DFT results

Crystal & Symmetry & Case & Method & Remark & Result & lab value \\
\hline
ScYOsMg intermetallic & #216 & - & PBE & - & electronic DOS in a window of about ±0.2 eV centered on the Fermi energy 0.700 states/eV per atom; ⟨v_F⟩ 3.861 10⁵ m/s & - \\
hafnium nickel silicide (HfNiSi) & #216 & - & RPBE & without LO-TO splitting & maximum zone-center phonon frequency (no LO-TO splitting) 299 1/cm & - \\
SnSi2Ge3 & I-4m2 & +1% biaxial strain in the (001) plane & PBEsol & - & strain energy 1.666 meV atom⁻¹; average in-plane stress (σ_xx + σ_yy)/2 (tensile > 0) 1.199 GPa & - \\
In2PAs & P-4m2 & +0.75% biaxial strain in the (001) plane & GFN1-xTB (tight binding) & - & cell volume per atom 27.4 Å^3/atom & - \\
YBa2NbO6 & P4/mmm & - & PBEsol & - & E_form -3.06 eV atom⁻¹ & - \\
AlIn2AsSb2 & #156 & P = 2 GPa & PBE & - & cell volume per atom 30.9 Å^3/atom & - \\
indium copper gallium oxide (InCuGa2O4) & #187 & - & PBEsol & - & cell volume per atom 11.9 Å^3/atom & - \\
TaIrO4 & P21/c & - & PBEsol & doubtful: the gap is so narrow that the bands may be inverted & electron effective mass 0.99 mₑ & - \\
rhenium bismuth oxide (ReBiO4) & #63 & [001] axis strained uniaxially by -1% & PET-MAD-S 1.6 (machine-learned potential) & - & cell volume per atom 13.2 Å^3/atom & unstrained ReBiO4 (Cmcm): volume = 13.20 Å³/atom (diffraction) \\
Al2PAs & #160 & +1% biaxial strain in (0001), no Poisson relaxation & HSE06@PBE & - & computed E_g 2.12 eV & - \\
K4OI2 & #139 & under biaxial strain of -2% in the (100) plane & PBE & - & strain energy 3.210 meV atom⁻¹; average in-plane stress (σ_xx + σ_yy)/2 (tensile > 0) -0.694 GPa & - \\
HgIn intermetallic & #166 & under biaxial strain of -1.2% in the (0001) plane & PBEsol & - & frequency of the lowest Γ-point optical mode (negative values denote imaginary frequencies) 63.08 1/cm & - \\
GeSi4C5 & #160 & - & PET-OMAD-S (machine-learned potential) & - & cell volume per atom 11.1 Å^3/atom & - \\
Mn6AuGaC2 & P4/mmm & - & MACE-MPA-0 (machine-learned potential) & - & E_form -0.12 eV atom⁻¹ & - \\
zinc-blende AlP & F-43m & on the lattice of GaP & HSE06@PBE & - & computed E_g 2.28 eV & unstrained AlP (F-43m): band gap = 2.5 eV (300 K) \\
B4NPAs2 & #160 & - & r2SCAN & doubtful: it includes the strain energy of another functional's geometry & E_form -0.03 eV atom⁻¹ & - \\
YHfFe4 intermetallic & #216 & FM ordering & PBEsol & - & cell volume per atom 14.3 Å^3/atom & - \\
In2SbI & #187 & - & r2SCAN+rVV10 & - & electronic DOS in a window of about ±0.2 eV centered on the Fermi energy 0.364 states/eV per atom & - \\
calcium zinc arsenide (CaZn2As2) & #164 & - & PBE & - & frequency of the lowest Γ-point optical mode (negative values denote imaginary frequencies) 79.95 1/cm & - \\
silver gold chloride (Ag3AuCl4) & #215 & - & PET-OMat-S (machine-learned potential) & - & frequency of the lowest Γ-point optical mode (negative values denote imaginary frequencies) -35.29 1/cm & - \\
VHfCN & #160 & - & PBE & - & electronic DOS in a window of about ±0.2 eV centered on the Fermi energy 0.467 states/eV per atom; ⟨v_F⟩ 3.853 10⁵ m/s & - \\
B2 AlIr & - & P = 2 GPa & vdW-DF-C09 & doubtful & electronic DOS in a window of about ±0.2 eV centered on the Fermi energy 0.276 states/eV per atom & - \\
indium gallium nitride (InGaN2) & #156 & - & PET-OMAD-S (machine-learned potential) & - & Voigt–Reuss–Hill shear modulus 67.04 GPa; VRH Young's modulus 175.0 GPa; C11 239.7 GPa; C12 106.7 GPa; C13 89.19 GPa; C33 300.7 GPa & - \\
niobium titanium oxide (NbTi3O8) & #21 & - & SevenNet-0 (machine-learned potential) & - & frequency of the lowest Γ-point optical mode (negative values denote imaginary frequencies) 92.25 1/cm & - \\
strontium hafnium titanium oxide (Sr2HfTiO6) & #123 & under biaxial strain of -1.6% in the (001) plane & PBEsol & doubtful & strain energy 9.175 meV atom⁻¹ & - \\
SiGe & #44 & - & PET-OMAD-S (machine-learned potential) & - & cell volume per atom 21.2 Å^3/atom & - \\
tin silicide (SnSi7) & #38 & - & r2SCAN & - & density ρ 3.011 g/cc; average distance from each atom to its closest neighbor 2.381 angstrom; a-axis length 3.939 angstrom; lattice parameter b 7.895 angstrom; unit-cell parameter c 11.18 angstrom; average nearest-neighbor distance at the 4-coordinate Sn site 2.521 angstrom & - \\
NaBiO2 & R-3m & - & WC & - & E_form -1.38 eV atom⁻¹ & - \\
Zr3Ge3N8 & #146 & under biaxial strain of +1% in the (0001) plane & GLLB-SC & - & electron effective mass 0.79 mₑ & - \\
marcasite-type RuSb2 & - & - & PBE & - & density ρ 8.717 g/cc; average distance from each atom to its closest neighbor 2.653 angstrom; a-axis length 6.025 angstrom; lattice parameter b 6.752 angstrom; unit-cell parameter c 3.227 angstrom; average nearest-neighbor distance at the 4-coordinate Sb site 2.734 angstrom & density = 9.18 g/cm³ (loellingite, 298 K), a = 5.951, b = 6.674, c = 3.179 Å (diffraction, on the paper's own axes) \\
Al4PAs3 & #8 & - & GFN1-xTB (tight binding) & - & frequency of the lowest Γ-point optical mode (negative values denote imaginary frequencies) 49.36 1/cm & - \\
hafnium zirconium titanium silicide (HfZrTi2Si8) & #21 & +3.6% shear, axes [100] and [001] & PET-OMat-S (machine-learned potential) & - & strain energy 5.477 meV atom⁻¹; stress in shear 3.138 GPa & - \\